SevenNet-l3i5 (machine-learned potential) predicts that Cu2CdSiS4 (Pmn21) (-0.75% biaxial strain in the (010) plane) has a volume of 19.4 Å³/atom. In experiments on unstrained Cu2CdSiS4 (Pmn21), the volume is 19.24 Å³/atom (diffraction).
PBEsol predicts that Al5AgCu4 (#123) (+2.4% [110] uniaxial strain) has a volume of 13.7 Å³/atom.
MACE-MPA-0 (machine-learned potential) predicts that Sn2PbBaO6 (#123) has a volume of 14.3 Å³/atom.
r2SCAN predicts that Cd2Fe3Ti (#123) (remark: doubtful) has a volume of 15.5 Å³/atom.
MACE-MPA-0+D3(BJ) (machine-learned potential) gives C18H10Cl2O2Se2 (#2) (under 2 GPa pressure) a volume of 10.8 Å³/atom.
rVV10 gives C3H20N4O10 (Fmm2) (at 4 GPa) a volume of 7.2 Å³/atom. In the lab, C3H20N4O10 (Fmm2) at ambient pressure shows a volume of 8.10 Å³/atom (diffraction).
rev-vdW-DF2 predicts that F (elemental fluorine) (#14) (remark: doubtful) has a volume of 15.2 Å³/atom.
r2SCAN predicts that Ag5Zn3 (Cmmm) has a volume of 16.1 Å³/atom.
r2SCAN+D3(BJ) predicts that SnS2 (R-3m) has a volume of 23.2 Å³/atom.
PBEsol predicts that Zn2CuLaSi (#44) has a volume of 17.7 Å³/atom.
PBEsol predicts that AlAu3SbP (#11) has a volume of 18.8 Å³/atom.
PBEsol predicts that Mg3Cd2S3Se2 (#44) ((010) biaxial strain, ε = -0.8%) has a volume of 24.5 Å³/atom.